Simulation summary

HSE06 run on Tl2HfO2F2 (space group P-3m1, trigonal) finished: V/N = 17.8 A^3/atom
r²SCAN run on Cs3SrTlPb3 (space group Cmc2_1, orthorhombic) finished: V/N = 48.1 A^3/atom
r²SCAN run on CuP2O6 (space group C2/c, monoclinic) finished: V/N = 11.3 A^3/atom
r²SCAN run on LaRuIn5 (space group P4/mmm, tetragonal) finished: V/N = 24.3 A^3/atom
r2SCAN+rVV10 run on K2TaCl6 (space group P2_1/c, monoclinic) finished: V/N = 26.4 A^3/atom [experiment: K2TaCl6 (Fm-3m): volume = 27.72 Å³/atom (293 K, diffraction)]
r²SCAN run on SrCa3Cu (space group Cmcm) finished: V/N = 37.9 A^3/atom
r²SCAN run on YPd2Bi (space group Fm-3m, cubic) finished: V/N = 20.5 A^3/atom
r2SCAN+rVV10 run on NaHSO4 (space group Cc, monoclinic) finished: V/N = 11.8 A^3/atom
r²SCAN run on LiCdGaF6 (space group P-31c) finished: V/N = 11.8 A^3/atom
r²SCAN run on SrRh3Sn2 (space group P6/mmm, hexagonal) finished: V/N = 20.4 A^3/atom
r2SCAN+rVV10 run on Mg2NBr (space group R-3m, rhombohedral) finished: V/N = 15.1 A^3/atom
r2SCAN+rVV10 run on Tl2Cu2O3 (space group C2/m, monoclinic) finished: V/N = 16.5 A^3/atom
r2SCAN+rVV10 run on Fr4TlIBr4 (space group R3m, rhombohedral) finished: V/N = 40.5 A^3/atom
HSE06 run on LiF (space group P6422) finished: V/N = 9.0 A^3/atom [experiment: LiF (Fm-3m): volume = 8.17 Å³/atom (diffraction)]
r2SCAN+U run on FeB2O3F2 (space group Cmc2_1, orthorhombic) finished: V/N = 10.1 A^3/atom
r2SCAN+rVV10 run on MgMnTe2 (space group Imm2, orthorhombic) finished: V/N = 25.2 A^3/atom
PBE run on Eu2AuAs (space group Fm-3m, cubic) finished: V/N = 25.9 A^3/atom
r²SCAN run on H2Si2O3 (space group I2_13, cubic) finished: V/N = 22.3 A^3/atom [experiment: H2Si2O3 (R-3): volume = 12.80 Å³/atom (29 K, diffraction)]
r2SCAN+U run on Na7Mn2Cl9F2 (space group Immm, orthorhombic) finished: V/N = 21.3 A^3/atom
r²SCAN run on Pd2TiBO5 (space group P4/nmm, tetragonal), without spin polarization finished: V/N = 10.4 A^3/atom
r²SCAN run on Cu2Be7Te8 (space group Pm, monoclinic) finished: V/N = 22.0 A^3/atom
r²SCAN run on UGeO4 (space group I41/amd) finished: V/N = 13.7 A^3/atom [experiment: UGeO4 (I41/a): volume = 12.09 Å³/atom (diffraction)]
PBE run on NiAs-type ScTe (space group P6_3/mmc, hexagonal) finished: V/N = 25.8 A^3/atom
PBE run on Ir3Sn7 (space group Im-3m, cubic) finished: V/N = 21.5 A^3/atom [experiment: volume = 20.45 Å³/atom (diffraction)]
r2SCAN+U run on MgV2O3 (space group P-3m1, trigonal) finished: V/N = 9.8 A^3/atom
HSE06 run on Ra7Sr3(O2)10 (space group Pmmm, orthorhombic) finished: V/N = 16.8 A^3/atom
r²SCAN run on NaBPO4F (space group P2_1, monoclinic) finished: V/N = 13.5 A^3/atom
r²SCAN run on B2 TiFe finished: V/N = 12.7 A^3/atom [experiment: volume = 13.18 Å³/atom (diffraction)]
r2SCAN+rVV10 run on Cs2ScInI6 (space group Fm-3m, cubic) finished: V/N = 45.5 A^3/atom
PBE run on Sc3RuC4 (space group C2/m) finished: V/N = 11.6 A^3/atom [experiment: volume = 11.50 Å³/atom (293 K, diffraction)]
r²SCAN run on AgCu(SeO3)2 (space group P2_1/c, monoclinic) finished: V/N = 12.7 A^3/atom
PBE run on AlVO3 (space group C2/m, monoclinic) finished: V/N = 10.5 A^3/atom